In experiments on unstrained ReO3 (Pm-3m), the band gap is 0 eV (metallic, no gap).
Task: estimate the PBEsol result for cubic rhenium trioxide in Pm-3m, cubic (+2% uniaxial strain along [001]).
Answer: theoretical VBM–CBM gap 0.0 eV

Experimentally, unstrained InSbSe3 (Pnma) has a band gap of 0.92 eV (optical measurement).
Q: What does HSEsol give for InSbSe3 in R3m (-0.75% biaxial strain in the (0001) plane)?
A: The theoretical VBM–CBM gap is 0.8 eV.

Q: What does RPBE give for ZrTi3TaN5 in I4mm, tetragonal?
A: The theoretical VBM–CBM gap is 0.0 eV.

Q: What does PBE0 give for ordered InAs0.5P0.5 in P-4m2, tetragonal?
A: The theoretical VBM–CBM gap is 1.3 eV.

Task: estimate the HSE06@PBE result for ordered In0.5Ga0.5Se in R3m, rhombohedral (remark: doubtful: the step to a band edge, which was taken from another method's bands, may not hold here).
Answer: theoretical VBM–CBM gap 0.7 eV

Q: What does PBEsol give for Ga2InSbAs2 in P3m1, trigonal?
A: The theoretical VBM–CBM gap is 0.0 eV.

Experimentally, unstrained SiO2 (quartz, P3121) has a band gap of 9.0 eV (approximate).
Task: estimate the HSE06@PBE result for α-quartz silica in P3_221, trigonal (+2.4% uniaxial strain along [0001], other dimensions held).
Answer: theoretical VBM–CBM gap 7.6 eV

Task: estimate the LDA result for Ti4MoC2N3 in R3m, rhombohedral.
Answer: theoretical VBM–CBM gap 0.0 eV

Q: What does r2SCAN give for CoNi4Pd5 in P-6m2, hexagonal (on the lattice of CoNi4Cu5)?
A: The theoretical VBM–CBM gap is 0.0 eV.

Task: estimate the HSE06@PBE result for barium zinc fluoride in Cmc2_1, orthorhombic (+0.5% uniaxial strain along [100]).
Answer: theoretical VBM–CBM gap 7.1 eV

Task: estimate the PBEsol result for Sc12MnCoTe4 in P-62m, hexagonal (+2.25% biaxial strain in the (0001) plane, other dimensions held).
Answer: theoretical VBM–CBM gap 0.0 eV

In the lab, ZrS2 (P-3m1) shows a band gap of 1.68 eV (C6, indirect).
Q: What does PBE+D3(BJ) give for zirconium disulfide in P-3m1, trigonal?
A: The theoretical VBM–CBM gap is 0.7 eV.

Q: What does GLLB-SC give for ZrSi5N8 in I-4, tetragonal?
A: The theoretical VBM–CBM gap is 5.8 eV.

Task: estimate the optB88-vdW result for NbTiMoN3 in Amm2, orthorhombic (-1.6% biaxial strain in the (001) plane).
Answer: theoretical VBM–CBM gap 0.0 eV

Task: estimate the LDA result for ordered FeHf0.5Ti0.5O3 in R3, rhombohedral (at 3 GPa).
Answer: theoretical VBM–CBM gap 0.7 eV

As measured, SnO2 (P42/mnm) has a band gap of 3.6 eV (n-type).
Task: estimate the revTPSS result for rutile SnO2 in P42/mnm (-1.6% biaxial strain in the (001) plane).
Answer: theoretical VBM–CBM gap 1.1 eV

Task: estimate the r2SCAN result for ordered Sn0.5Si0.5Se2 in C2, monoclinic.
Answer: theoretical VBM–CBM gap 1.3 eV

Q: What does HSE06 give for a 2D sheet of BaSb2Te4?
A: The theoretical VBM–CBM gap is 1.3 eV.

Experimentally, BaTiO3 (Pm-3m) has a band gap of 3.41 eV (thermal gap from high-temperature equilibrium conductivity (above 600 C), conductivity minimum vs PO2).
Task: estimate the rSCAN result for cubic BaTiO3 in Pm-3m.
Answer: theoretical VBM–CBM gap 2.2 eV

Task: estimate the PBE result for ordered CdS0.25Se0.5Te0.25 in P3m1, trigonal (+1.5% biaxial strain in the (0001) plane) (remark: doubtful: the gap is so narrow that the bands may be crossed or inverted).
Answer: theoretical VBM–CBM gap 0.1 eV

Task: estimate the PBE0@PBE result for ordered WS1.5Te0.5 in P3m1, trigonal (+1% uniaxial strain along [1-100], other dimensions held).
Answer: theoretical VBM–CBM gap 1.6 eV

Experimentally, YOF (R-3m) has a band gap of 7.2 eV (powder).
Task: estimate the r2SCAN result for rhombohedral yttrium oxyfluoride in R-3m, rhombohedral (started as C2/m).
Answer: theoretical VBM–CBM gap 5.5 eV

When GaN (F-43m) is measured, the band gap is 3.3 eV (zincblende, 0 K, direct).
Task: estimate the GW (G0W0@PBE) result for zinc-blende gallium nitride in F-43m, cubic.
Answer: theoretical VBM–CBM gap 2.4 eV

Q: What does HSE06@PBE give for cadmium zirconate in R3c, rhombohedral (+1% biaxial strain in the (10-10) plane, other dimensions held)?
A: The theoretical VBM–CBM gap is 4.1 eV.